Within PET-MAD-S 1.6 (machine-learned potential), Zr2TiAg in P4/mmm (remark: doubtful: it relaxed to a cell whose proportions differ from the given one's by over 8%; without LO-TO splitting) is found to have a highest phonon wavenumber at q = 0 (without LO–TO splitting) of 207 cm-1.
WTaS2Se2 in P-6m2 was studied in r2SCAN+D3(BJ) (remark: without LO-TO splitting), where its highest phonon wavenumber at q = 0 (without LO–TO splitting) equals 417 cm-1.
HfAu4Al3 in P4/mmm was studied in PET-OMat-S (machine-learned potential) (remark: without LO-TO splitting), where its highest phonon wavenumber at q = 0 (without LO–TO splitting) equals 240 cm-1.
NbRuIrCo in No. 47 (ε<sub>biax</sub> = +1.6% in the (001) plane) was studied in DFT (PBEsol) (remark: without LO-TO splitting), where its highest phonon wavenumber at q = 0 (without LO–TO splitting) equals 202 cm-1.
Cs<sub>2</sub>SnCl<sub>2</sub>I<sub>2</sub> in No. 139 (ε<sub>biax</sub> = -0.8% in the (100) plane) was studied in PET-OMAD-S+D3(BJ) (machine-learned potential) (remark: without LO-TO splitting), where its highest phonon wavenumber at q = 0 (without LO–TO splitting) equals 133 cm-1.
Within PET-OMat-S (machine-learned potential), LaMnFeGe2 in I-4m2 (on the lattice of LaMnFeSi2) (remark: without LO-TO splitting) is found to have a highest phonon wavenumber at q = 0 (without LO–TO splitting) of 308 cm-1.
Within DFT (PBEsol), Li<sub>2</sub>GeSSe<sub>2</sub> in No. 36 (remark: without LO-TO splitting) is found to have a highest phonon wavenumber at q = 0 (without LO–TO splitting) of 349 cm-1.
Sb<sub>5</sub>AlN<sub>3</sub>P<sub>3</sub> in No. 156 (at the lattice parameters of In<sub>5</sub>AlN<sub>3</sub>P<sub>3</sub>) was studied in DFT (r2SCAN) (remark: without LO-TO splitting), where its highest phonon wavenumber at q = 0 (without LO–TO splitting) equals 658 cm-1.
Within PET-OMat-S (machine-learned potential), ordered Cs<sub>0.5</sub>K<sub>0.5</sub>NaSe in No. 99 (remark: without LO-TO splitting) is found to have a highest phonon wavenumber at q = 0 (without LO–TO splitting) of 190 cm-1.
Within DFT (PBEsol), MgLaRhSi2 in I-4m2 (remark: without LO-TO splitting) is found to have a highest phonon wavenumber at q = 0 (without LO–TO splitting) of 377 cm-1.
Within DFT (r2SCAN), ZrSn<sub>2</sub>O<sub>6</sub> in No. 162 (remark: without LO-TO splitting) is found to have a highest phonon wavenumber at q = 0 (without LO–TO splitting) of 715 cm-1.
Within DFT (PBEsol), InAl<sub>2</sub>B<sub>2</sub>As<sub>5</sub> in No. 160 (remark: without LO-TO splitting) is found to have a highest phonon wavenumber at q = 0 (without LO–TO splitting) of 621 cm-1.
Within rVV10, Ir3Mg in Cmmm (remark: without LO-TO splitting) is found to have a highest phonon wavenumber at q = 0 (without LO–TO splitting) of 307 cm-1.
Na<sub>3</sub>Ca<sub>3</sub>AsSb<sub>2</sub> in No. 189 was studied in PET-OMat-S (machine-learned potential) (remark: without LO-TO splitting), where its highest phonon wavenumber at q = 0 (without LO–TO splitting) equals 223 cm-1.
Within DFT (PBEsol), rhombohedral Al<sub>4</sub>C<sub>3</sub> in No. 166 (-1.5% [1-100] uniaxial strain) (remark: without LO-TO splitting) is found to have a highest phonon wavenumber at q = 0 (without LO–TO splitting) of 859 cm-1. Experiment gives unstrained Al4C3 (R-3m) a highest zone-centre phonon of 864.4 cm⁻¹ (powder, Raman).
Ga<sub>3</sub>Al<sub>3</sub>P<sub>2</sub>Sb<sub>4</sub> in No. 156 (-1.5% [11-20] uniaxial strain) was studied in PET-OMat-S (machine-learned potential) (remark: without LO-TO splitting), where its highest phonon wavenumber at q = 0 (without LO–TO splitting) equals 405 cm-1.